{"compound": "Ca2SnPb3Te6", "space_group": "C2", "method": "r2SCAN", "formation energy [eV per atom]": -0.92}
{"compound": "Cs4BeBi2", "space_group": "R-3m", "method": "PET-OMat-S (machine-learned potential)", "remark": "without LO-TO splitting", "highest zone-center phonon [cm⁻¹]": 622}
{"compound": "Ar", "space_group": "P6_3/mmc", "system": "pressure: 3 GPa", "method": "HSE06+D3", "calculated band gap [eV]": 10.74, "observed": "Ar (solid) at ambient pressure: band gap 14.2 eV (direct)"}
{"compound": "Mo2CrS2Se4", "space_group": "P3m1", "system": "-3% biaxial strain in the (0001) plane", "method": "LDA", "remark": "not the ground state; doubtful", "calculated smallest direct gap [eV]": 0.199}
{"compound": "AlBN2", "space_group": "Pm", "system": "-1% uniaxial strain along [100]", "method": "rVV10", "volume [Å³ per atom]": 9.8}
{"compound": "Ba2AgCu", "space_group": "R3m", "method": "HISS", "density of states within about 0.2 eV of the Fermi level [states/eV per atom]": 0.603, "mean Fermi velocity [10⁵ m/s]": 4.409, "shear modulus (Hill average) [GPa]": 7.43, "Young's modulus (Hill average) [GPa]": 19.27, "elastic constant C11 [GPa]": 35.67, "elastic constant C12 [GPa]": 13.84}
{"compound": "K2PdH2", "space_group": "I4/mmm", "method": "PBEsol on HSE06 bands + SOC", "electron mobility at 300 K (mean over directions) [cm²/(V s)]": 57.92, "electron mobility at 300 K (in the basal plane) [cm²/(V s)]": 74.44, "electron mobility at 300 K (along c) [cm²/(V s)]": 24.89}
{"compound": "Mo4CoSi", "space_group": "I422", "method": "r2SCAN", "resistivity from phonons at 300 K (in the basal plane) [μΩ cm]": 89.79, "resistivity from phonons at 300 K (along c) [μΩ cm]": 102.4, "electron-phonon coupling constant λ": 0.712, "electrons' mean free path at 300 K [nm]": 1.718}
{"compound": "K2TeCl4I2", "space_group": "I4/m", "method": "HSE06", "remark": "doubtful: it includes the strain energy of another functional's geometry", "formation energy [eV per atom]": -1.15}
{"compound": "ordered Mg0.25Cd0.75O", "space_group": "Pmmm", "method": "PBEsol", "lowest optical phonon at the zone centre (negative if imaginary) [cm⁻¹]": 83.48}
{"compound": "PtGe", "space_group": "Imm2", "method": "rev-vdW-DF2", "volume [Å³ per atom]": 19.6, "observed": "PtGe (Pnma): volume 16.08 Å³/atom (diffraction)"}
{"compound": "ScTa2Zn6", "space_group": "P6/mmm", "method": "PET-OMat-S (machine-learned potential)", "lowest optical phonon at the zone centre (negative if imaginary) [cm⁻¹]": 79.82}
{"compound": "CdMoF6", "space_group": "R-3", "system": "fixed ZnMoF6 cell", "method": "PBEsol", "remark": "without LO-TO splitting", "highest zone-center phonon [cm⁻¹]": 618}
{"compound": "ordered Sc0.25Ga0.25Al0.5N", "space_group": "P-42m", "method": "WC", "hole mass (harmonic mean over directions) [m_e]": 2.980}
{"compound": "Sc2Rh6B", "space_group": "Fm-3m", "method": "HSE06", "density of states within about 0.2 eV of the Fermi level [states/eV per atom]": 0.468, "shear modulus (Hill average) [GPa]": 105.3, "Young's modulus (Hill average) [GPa]": 272.3, "elastic constant C11 [GPa]": 338.4, "elastic constant C12 [GPa]": 159.0, "elastic constant C44 [GPa]": 117.2}
{"compound": "Ba2Cd6BiSb", "space_group": "Amm2", "method": "HISS", "density of states within about 0.2 eV of the Fermi level [states/eV per atom]": 0.186}
{"compound": "Ag2AlBS4", "space_group": "I-4", "system": "biaxial ε_∥ = -1.5%, (001) plane", "method": "LAK", "calculated smallest direct gap [eV]": 3.195}
{"compound": "Na3In3Se2S4", "space_group": "C2/m", "method": "PBEsol", "shear modulus (Hill average) [GPa]": 24.75, "Young's modulus (Hill average) [GPa]": 63.13, "highest zone-centre vibration of the computed cell [cm⁻¹]": 267.1, "energy of mixing from NaInSe2 and NaInS2 in the P-3m1 structure [meV/atom]": 5.603, "Poisson's ratio (Hill average)": 0.275, "longitudinal speed of sound in a polycrystal [km/s]": 4.247}
{"compound": "ZrNiGe2", "space_group": "P4/nmm", "method": "LDA (VWN)", "density of states within about 0.2 eV of the Fermi level [states/eV per atom]": 0.638}
{"compound": "Zn3Se2Te", "space_group": "Imm2", "system": "biaxial ε_∥ = +3%, (001) plane", "method": "SevenNet-l3i5+D3(BJ) (machine-learned potential)", "volume [Å³ per atom]": 24.8}
{"compound": "SnS", "space_group": "Cmc2_1", "system": "pressure: 1 GPa", "method": "LDA (VWN)", "calculated smallest direct gap [eV]": 0.940, "observed": "SnS (alpha-SnS, orthorhombic Pnma) at ambient pressure: smallest direct gap 1.39 eV (single crystal, 27 K, spectroscopic ellipsometry)"}
{"compound": "ScYTl2Te3S", "space_group": "Pm", "method": "PET-MAD-S 1.6 (machine-learned potential)", "bulk modulus [GPa]": 33}
{"compound": "C15 TaV2", "space_group": "Fd-3m", "system": "-3% [110] uniaxial strain", "method": "LDA", "density of states within about 0.2 eV of the Fermi level [states/eV per atom]": 1.396}
{"compound": "Cr5S4", "space_group": "I4/m", "method": "PET-OMat-S (machine-learned potential)", "remark": "not the ground state; without LO-TO splitting", "highest zone-center phonon [cm⁻¹]": 405}
{"compound": "CsKSe", "space_group": "P4_2/mmc", "method": "MACE-MPA-0 (machine-learned potential)", "volume [Å³ per atom]": 46.8}
{"compound": "Ba3Eu3Ca2Mg4", "space_group": "I4/mmm", "method": "HSE06", "remark": "not the ground state", "calculated band gap [eV]": 0.00}
{"compound": "Zr4TiCu", "space_group": "P4/mmm", "method": "PBEsol", "volume [Å³ per atom]": 19.5}
{"compound": "Ba4SrTe5", "space_group": "I4/mmm", "method": "HSE06", "remark": "without LO-TO splitting", "highest zone-center phonon [cm⁻¹]": 131}
{"compound": "δ-Pd2Al3", "method": "r2SCAN", "lattice constant a [Å]": 4.211, "lattice constant c [Å]": 5.176, "density [g/cm³]": 6.139, "mean distance to the nearest neighbour [Å]": 2.536, "shortest distance from Pd to its first shell of neighbours [Å]": 2.529, "longest distance from Pd to its first shell of neighbours [Å]": 2.925, "observed": "a = 4.227, c = 5.167 Å (δ), density 6.132 g/cm³ (X-ray)"}
{"compound": "Ti3Pt", "space_group": "Pm-3n", "system": "+1% biaxial strain in the (111) plane", "method": "HSE06", "volume [Å³ per atom]": 15.8, "observed": "unstrained Ti3Pt (Pm-3n): volume 15.91 Å³/atom (diffraction)"}
{"compound": "LaWN3", "space_group": "Cmcm", "method": "PBEsol", "static dielectric constant": 21.7}
{"compound": "1T-HfTe2", "space_group": "P-3m1", "system": "pressure: 1 GPa", "method": "LDA", "volume [Å³ per atom]": 26.9}